Simulation summary

We ran PET-MAD-S 1.6 (machine-learned potential) on Ba4N2HCl in #166 and found that its shear modulus (Hill average) is 21.15 GPa, its Young's modulus (Hill average) is 53.45 GPa, its elastic constant C11 is 66.16 GPa, its elastic constant C12 is 25.19 GPa, its elastic constant C13 is 22.07 GPa and its elastic constant C33 is 67.77 GPa.
When W3NbC2Si2 in P3m1 is calculated with PET-OMat-S (machine-learned potential), the shear modulus (Hill average) is 102.8 GPa, the Young's modulus (Hill average) is 267.7 GPa, the elastic constant C11 is 316.9 GPa, the elastic constant C12 is 145.2 GPa, the elastic constant C13 is 191.2 GPa and the elastic constant C33 is 347.0 GPa.
We ran MACE-MPA-0 (machine-learned potential) on Au2SrBa4S8 in #139 and found that its shear modulus (Hill average) is 16.25 GPa, its Young's modulus (Hill average) is 42.93 GPa, its elastic constant C11 is 57.04 GPa, its elastic constant C12 is 41.12 GPa, its elastic constant C13 is 21.48 GPa and its elastic constant C33 is 78.29 GPa.
When SnIn2ZnN4 in #121 is calculated with DFT (PBEsol), the shear modulus (Hill average) is 57.83 GPa, the Young's modulus (Hill average) is 152.6 GPa, the elastic constant C11 is 179.0 GPa, the elastic constant C12 is 119.4 GPa, the elastic constant C13 is 119.9 GPa and the elastic constant C33 is 188.6 GPa.
Experimentally, MgB2 (P6/mmm) has a shear modulus of 115.6 GPa (polycrystal, 295 K, resonant ultrasound spectroscopy) and a Young's modulus of 272.5 GPa (ceramic, resonant ultrasound spectroscopy). When AlB2-type magnesium diboride in #191 is calculated with PET-OMAD-S (machine-learned potential), the shear modulus (Hill average) is 121.8 GPa, the Young's modulus (Hill average) is 288.7 GPa, the elastic constant C11 is 442.8 GPa, the elastic constant C12 is 77.40 GPa, the elastic constant C13 is 16.35 GPa and the elastic constant C33 is 305.4 GPa.
When MgCd2S2Te in #119 is calculated with SevenNet-l3i5 (machine-learned potential), the shear modulus (Hill average) is 15.14 GPa, the Young's modulus (Hill average) is 40.89 GPa, the elastic constant C11 is 69.12 GPa, the elastic constant C12 is 28.68 GPa, the elastic constant C13 is 39.58 GPa and the elastic constant C33 is 57.73 GPa.
When ZrCrCN in #160 is calculated with PET-OMat-S (machine-learned potential) (remark: not the ground state), the shear modulus (Hill average) is 134.2 GPa, the Young's modulus (Hill average) is 337.4 GPa, the elastic constant C11 is 425.9 GPa, the elastic constant C12 is 150.2 GPa, the elastic constant C13 is 142.4 GPa and the elastic constant C33 is 367.9 GPa.
When Cu2MgSiS2TeSe in #1 is calculated with DFT (PBEsol), the shear modulus (Hill average) is 25.17 GPa, the Young's modulus (Hill average) is 67.43 GPa, the highest zone-centre vibration of the computed cell is 470.4 cm⁻¹, the energy of mixing from MgCu2SiS2Se2 and MgCu2SiS2Te2 in the C2 structure is 6.093 meV/atom, the Poisson's ratio (Hill average) is 0.340 and the longitudinal speed of sound in a polycrystal is 4.829 km/s.
When Pd4Sc3Li in #229 is calculated with PET-OMAD-S (machine-learned potential), the shear modulus (Hill average) is 28.62 GPa, the Young's modulus (Hill average) is 78.52 GPa, the highest zone-centre vibration of the computed cell is 334.6 cm⁻¹, the energy of mixing from ScPd and LiPd in the Pm-3m structure is -23.63 meV/atom, the Poisson's ratio (Hill average) is 0.372 and the longitudinal speed of sound in a polycrystal is 4.430 km/s.
We ran MACE-MPA-0 (machine-learned potential) on CdZr4 in #139 and found that its shear modulus (Hill average) is 28.60 GPa, its Young's modulus (Hill average) is 77.19 GPa, its elastic constant C11 is 134.2 GPa, its elastic constant C12 is 44.05 GPa, its elastic constant C13 is 77.31 GPa and its elastic constant C33 is 102.2 GPa.
We ran PET-MAD-S 1.6 (machine-learned potential) on SnSi2CGe2 in #44 and found that its shear modulus (Hill average) is 52.20 GPa, its Young's modulus (Hill average) is 132.1 GPa, its Poisson's ratio (Hill average) is 0.265, its Vickers hardness (empirical estimate) is 7.882 GPa, its longitudinal speed of sound in a polycrystal is 5.824 km/s and its transverse speed of sound in a polycrystal is 3.292 km/s.
When SnRuZr in #189 is calculated with PET-OMat-S (machine-learned potential), the shear modulus (Hill average) is 60.13 GPa, the Young's modulus (Hill average) is 158.8 GPa, the elastic constant C11 is 228.5 GPa, the elastic constant C12 is 112.4 GPa, the elastic constant C13 is 121.6 GPa and the elastic constant C33 is 170.7 GPa.